Mg2BN2Cl (Pbca): calculated and measured properties

Volume: measured: 14.26 Å³/atom (diffraction) | calculated: r²SCAN 14.25 Å³/atom